DFT results

Re2S3Se (P3m1)
functional: LDA
C33: 78.37 GPa
C44: 29.13 GPa
Hill-averaged Poisson ratio: 0.229

rhombohedral TaV₂MoSe₆ (R3), +0.75% biaxial strain in the (0001) plane
functional: SevenNet-0 (machine-learned potential)
ΔE vs. the undeformed cell: 0.464 meV/atom
mean in-plane stress (negative in compression): 0.487 GPa

cubic NiGe (Pm3̄m)
functional: PBE
average volume per atom: 13.2 Å^3/atom
observed: NiGe (Pnma): volume = 13.40 Å³/atom (diffraction)

tetragonal Mg₂CdSbCl₃ (P4/mmm), on the lattice of Mg2CdAsCl3
functional: PET-OMAD-S (machine-learned potential)
Voigt–Reuss–Hill shear modulus: 32.99 GPa
VRH-averaged elastic modulus E: 86.19 GPa
C11: 138.8 GPa
C12: 26.12 GPa
C13: 43.57 GPa
C33: 171.4 GPa

wurtzite CdSe
functional: Stillinger-Weber (force field)
average volume per atom: 27.7 Å^3/atom
observed: volume = 28.05 Å³/atom (diffraction)

cubic Cu₂SnO₄ (Fd3̄m)
functional: MACE-MPA-0 (machine-learned potential)
remark: doubtful: the cell is unstable against strain in DFT
C11: 138.5 GPa
C12: 160.1 GPa
C44: 58.76 GPa

Ca2PbO4 (Pbam)
functional: BLYP
remark: doubtful: it includes the strain energy of another functional's geometry
formation enthalpy: -2.28 eV atom⁻¹

rhombohedral Ca₃Mn₂O₈ (R3̄m)
functional: PBEsol+U
electron effective mass: 1.53 m_e

monoclinic ZrSiN₂O (Cc)
functional: SevenNet-l3i5 (machine-learned potential)
formation enthalpy: -1.80 eV atom⁻¹

monoclinic SiS₂ (P2₁/c)
functional: PBE+D3(BJ)
lattice constant a: 6.163 angstrom
lattice parameter b: 7.710 angstrom
lattice constant c: 5.825 angstrom
mass per unit volume: 2.281 g/cm^3
mean nearest-neighbor separation: 2.138 angstrom
β angle of the conventional unit cell: 104.1 deg
observed: SiS2 (Ibam): density = 2020 kg/m³ (298 K)

alpha-K₂CO₃
functional: HSE06@PBE
computed minimum direct energy gap: 5.339 eV

cubic NbRu₂Ir (Fm3̄m), on the lattice of NbRu2Al
functional: PBE
density of states within about 0.2 eV of the Fermi energy: 1.959 states/eV per atom
average Fermi velocity: 2.414 10⁵ m/s
intraband plasma frequency ωp (isotropic average): 6.147 eV
ρ0λ averaged over transport directions: 5.136 10⁻¹⁶ Ω m²

hexagonal TiSiC₂ (P6₃mc)
functional: AM05
remark: doubtful
hole conductivity effective mass (directional harmonic mean): 1.535 m_e

tetragonal AgO (P4₂/mmc)
functional: PBEsol
bulk modulus K: 122 GPa

α-CaF₂, +1% uniaxial strain along [001], other dimensions held
functional: LDA
computed electronic band gap: 6.66 eV
observed: unstrained CaF2 (Fm-3m): band gap = 12.6 eV

cubic V₄C₃N (Pm3̄m)
functional: PBEsol
formation enthalpy: -0.70 eV atom⁻¹

trigonal ordered In₀.₅Ga₀.₅P (P3m1), +1.6% biaxial strain in the (0001) plane
functional: PW91
ΔE vs. the undeformed cell: 5.401 meV/atom
mean in-plane stress (negative in compression): 2.155 GPa

CuO, sheet, -1.2% uniaxial strain in its plane, at right angles to a shortest lattice vector
functional: LDA
E_vac − EF: 5.25 eV

rhombohedral NiAgAl₂ (R3̄m)
functional: PBEsol
formation enthalpy: -0.25 eV atom⁻¹

monoclinic Ge₄SSe₂Te (Pm), -1% uniaxial strain along [100]
functional: PBE0@PBE
remark: doubtful: the k-points may have missed a band edge, or a crossing of bands
computed electronic band gap: 1.69 eV

trigonal Cu₂InGaO₄ (P3̄m1)
functional: LDA
computed electronic band gap: 0.64 eV

cuprite Cu₂O, +3% uniaxial strain along [111], other dimensions held
functional: PBE+D3
ΔE vs. the undeformed cell: 4.093 meV/atom
σ (uniaxial, tension positive): 3.191 GPa

rhombohedral NiCoC₂O₆ (R3̄)
functional: PBE
remark: doubtful: it includes the strain energy of another functional's geometry
formation enthalpy: -1.08 eV atom⁻¹

InAs (P63mc), on the lattice of InSb
functional: r2SCANh
computed minimum direct energy gap: 0.244 eV
observed: unstrained InAs (zincblende, F-43m): band gap = 0.36 eV (300 K, direct)